First-principles data

Y$_{3}$InO$_{6}$ (R$\bar{3}$, #148)
functional: first-order quasi-harmonic phonons in HSE06 (with r2SCAN's k-mesh correction)
volume at 300 K with vibrations by HSE06: 14.53 Å³ per atom
share of the positive part of the expansion at 300 K that modes with a negative Grüneisen parameter cancel, by HSE06: 2 %

Li$_{2}$SiS$_{3}$ (Cmc2$_{1}$, #36)
functional: r2SCAN's bands fitted to HSE06's (with spin-orbit coupling)
band gap of the bands used, in HSE06 with spin-orbit coupling: 4.13 eV

Na$_{3}$Ta$_{12}$O$_{31}$ (Pm, #6)
functional: r2SCAN
magnetic moment: 0.0 μB/atom

Y4ZrRh5 (P4/mmm)
functional: r2SCAN
product of λ and the phonons' mean square energy in r2SCAN, with any correction for spin-orbit coupling: 41 meV²
logarithmic mean energy of the phonons that couple: 11.2 meV

Ba3MgIr2O9 (P63/mmc)
functional: r2SCAN
depth of absorption at 30.4 nm by TDDFT: 17.9 nm
depth of absorption at 58.4 nm by TDDFT: 4.5 nm
reflectance at 30.4 nm by TDDFT: 1.64 %
reflectance at 58.4 nm by TDDFT: 18.1 %

ScHfN$_{2}$ (R$\bar{3}$m, #166)
functional: linear response in r2SCAN
electron-phonon coupling λ: 0.44

X1-erbium monosilicate
functional: r2SCAN
density: 7.57 g/cm³
energy above competing phases: 14 meV/atom
expt.: Er2SiO5 (C2/c): density = 6.8 g/cm³

Rh4Ge3As (Pm)
functional: r2SCAN
magnetic moment: 0.0 μB/atom

Dy$_{3}$NiSn$_{3}$ (Imm2, #44)
functional: r2SCAN
volume: 25 Å³/atom

CdIn$_{4}$Sb$_{4}$Se (R3m, #160)
functional: r2SCAN+rVV10
shear modulus: 21 GPa
Young's modulus: 54 GPa

Cd3Se2S (Cc)
functional: r2SCAN
density: 5.28 g/cm³
energy above competing phases: 4 meV/atom
cohesive energy: 2.65 eV/atom

BaCu2O2 (I41/amd)
functional: HSEsol
volume: 16 Å³/atom
expt.: volume = 16.48 Å³/atom (diffraction)

Mg$_{6}$SeS$_{5}$ (C2/m, #12)
functional: Boltzmann equation in the hybrid HSE06
ratio of the best direction's lattice thermal conductivity to the worst's at 300 K by the Boltzmann equation in HSE06: 1.16
lattice thermal conductivity in its worst direction at 300 K by the Boltzmann equation in HSE06: 5.47 W/(m K)
mean width of the phonons, as a share of their frequency, at 300 K by the Boltzmann equation in HSE06: 1.96 %
mean lattice thermal conductivity at 300 K by the Boltzmann equation in HSE06: 5.82 W/(m K)
mean lattice thermal conductivity in HSE06 at 300 K in grains of 20 nm: 2.69 W/(m K)

Li6Au3Tl (P21/m), wavelength: 1240, thickness: 10
functional: r2SCAN
yellowness b*: 0.0
chroma C*: 1
share of sunlight that a flat surface absorbs: 26 %
transmittance of daylight through a film 10 nm thick: 25 %
width of the hyperbolic range of photon energy: 0.00 eV
contrast of the reflectance between polarisations at 1240 nm: 9 points

Cu$_{3}$AsS$_{4}$ (P$\bar{4}$3m, #215)
functional: r2SCAN
bulk modulus: 81 GPa

SrZr(BO$_{3}$)$_{2}$ (R$\bar{3}$, #148)
functional: HSE06
formation energy: -3.1 eV/atom